Simulation summary

formula, symmetry, case, method, remark, result, experimental value
CsGaSe2, C2/c, "(100) surface, 10.5 Å film", vdW-DF3-opt2, -, EA 3.06 eV, -
InSnTe, "R-3m, no. 166", "free-standing 2D crystal, 1 layer", DFT-LDA, -, EA 4.70 eV, -
tantalum triselenide, "P21/m, no. 11", "gold incorporated on the tantalum sublattice (site 1 of 2), 1 in 12", r²SCAN+rVV10, -, cell parameter a 9.943 Å; lattice parameter b 3.520 Å; lattice constant c 10.48 Å; average distance from the impurity site to the 8 nearest atoms 2.802 Å; relative change in volume per atom 0.842 %, -
TiCl2, Fmm2, "sheet, 4 layers", HSE06+D3, -, energy of cleavage 0.25 J/m2, -
Zr4VN4, "I4/m, no. 87", "(110) surface, 9.8 Å film", r2SCAN meta-GGA, -, E_vac − EF 2.53 eV, -
silver antimony sulfide, "Pnma, no. 62", "(100) surface, 9.3 Å film", r2SCAN meta-GGA, -, surface energy 0.37 J/m2, -
CdHg2Zn2Te5, "P1, no. 1", "lithium incorporated on the zinc sublattice (site 2 of 2), 1 in 6", HSE06 hybrid DFT, -, theoretical maximum gap around the Fermi energy 0.927 eV; theoretical highest occupied to lowest unoccupied eigenvalue gap 0.000 eV, -
Nb6MoSn, "Pm-3, no. 200", "arsenic incorporated on the tin sublattice, 1 in 4", r2SCAN meta-GGA, -, density of states within about 0.4 eV of the Fermi energy 0.699 states/eV per atom, -
SbAsP6, "R3, no. 146", -, HSE06 hybrid DFT, -, B0 39 GPa, -
BaSn2Te3, "P-3m1, no. 164", "(10-10) surface, 15.9 Å film", PET-OMat-S (machine-learned potential), -, surface energy 0.26 J/m2, -
NbPtS2Se2, "Cm, no. 8", -, rev-vdW-DF2, doubtful: it relaxed to a cell whose proportions differ from the given one's by over 8%, density of states within about 0.4 eV of the Fermi energy 0.498 states/eV per atom, -
zinc hexafluorotitanate, "Fm-3m, no. 225", "neutral zinc antisite on the titanium site, 32-atom cell, from the pure elements", GGA-PBEsol, doubtful: a reported test of magnetic order or of stability may not show what is said of it, energy of formation 11.21 eV, -
BiAs3, "R-3m, no. 166", -, HLE17, -, density of states within about 0.4 eV of the Fermi energy 0.170 states/eV per atom, -
TaMnIrRh, "I-4m2, no. 119", "neutral manganese-site vacancy, 32-atom cell", GGA-PBEsol, doubtful, total spin magnetic moment of the cell 2.505 Bohr magnetons, -
FeB-type HfSi, Pnma, "neutral Hf vacancy, 32-atom cell, Si-rich", PET-MAD-S 1.6 (machine-learned potential), -, energy of formation 1.70 eV, -
TaRuB, "Pmma, no. 51", "neutral boron-site vacancy (9-fold site), 36-atom cell", GGA-PBEsol, -, density of states within about 0.4 eV of the Fermi energy 0.438 states/eV per atom, -
RhSn4, "P4/nbm, no. 125", "(101) surface, 8.5 Å film", GGA-PBEsol, -, surface energy 0.78 J/m2, -
Ti3TaMo8, Immm, -, PET-OMat-S (machine-learned potential), -, formation energy from the elements -0.16 eV/atom, -
TaMoCo3Al7, "P1, no. 1", "lead incorporated on the aluminum sublattice (next to 10 Al, 1 Mo and 1 Ta), 1 in 21", r2SCAN meta-GGA, -, substitutional energy 2.01 eV, -
AuGaSe2, "P42/m, no. 84", "phosphorus incorporated on the selenium sublattice, 1 in 16", r²SCAN+D4, doubtful: it relaxed to a cell whose proportions differ from the given one's by over 8%, total spin magnetic moment of the cell 1 Bohr magnetons; maximum spin magnetic moment on a single atom 0.341 Bohr magnetons, -
half-Heusler TiIrAs, "F-43m, no. 216", "(110) surface, 4.2 Å film", HSE06 hybrid DFT, -, theoretical direct band gap 0.695 eV, -
K2OsBr6, C2/m, -, HSE06 hybrid DFT, -, average volume per atom 32.6 Å³/atom, K2OsBr6 (Fm-3m): volume 30.35 Å³/atom (diffraction)
Ba2AuIn4Ge3, "P-4m2, no. 115", "neutral barium-site vacancy, 30-atom cell, from the pure elements", r2SCAN meta-GGA, -, energy of formation 2.93 eV, -
ZrTi5Pt4Ni2, "Pm, no. 6", -, BEEF-vdW, doubtful: it includes the strain energy of another functional's geometry, mixing enthalpy with respect to P21/m Ti3Pt2Ni and P21/m Zr3Pt2Ni 12.45 meV per atom, -
TlInTiF6, Cm, "(010) surface, 6.0 Å film", HSE06 hybrid DFT, -, ionization potential 6.66 eV, -
MnRh3Ga2, P-3m1, "(11-20) surface, 8.5 Å film", HSEsol, -, theoretical band gap 0.00 eV, -
BaMgPb, "P4/nmm, no. 129", -, PET-OMAD-S (machine-learned potential), -, B0 26 GPa, -
HgZn2S2Se, "P3m1, no. 156", "(11-20) surface, 4.0 Å film", r2SCAN meta-GGA, -, EA 3.78 eV, -
Rh3Cu, "I4/mmm, no. 139", "(100) surface, 5.6 Å film", HSE06 hybrid DFT, -, E_vac − EF 4.81 eV, -
Au5Ag6Cu, "Immm, no. 71", -, r2SCAN meta-GGA, -, formation energy from the elements -0.05 eV/atom, -
Rb4BeP2, "R-3m, no. 166", "(11-20) surface, 8.6 Å film", PET-MAD-S 1.6 (machine-learned potential), -, surface energy 0.34 J/m2, -
RhPt3Al4, "R3, no. 146", "neutral aluminum-site vacancy (next to 6 Al, 6 Pt and 1 Rh), 32-atom cell", r²SCAN+SOC, -, density of states within about 0.4 eV of the Fermi energy 0.408 states/eV per atom, -